Calculated properties

r²SCAN gives InGaS2Se [Cm] (+1.5% biaxial strain in the (001) plane) an average volume per atom of 26 Å3/atom.
r2SCAN+D3(BJ)-ATM gives monoclinic HfH₂S₂ [C2/m] an average volume per atom of 19 Å3/atom.
Experiment gives MnAlGe (P4/nmm) at ambient pressure a volume of 15.15 Å³/atom (diffraction). PBEsol gives Cu2Sb-type manganese aluminum germanide [P4/nmm] (at 20 GPa) an average volume per atom of 13 Å3/atom.
LDA gives hexagonal YCu₃Al₂ [P6/mmm] an average volume per atom of 15 Å3/atom.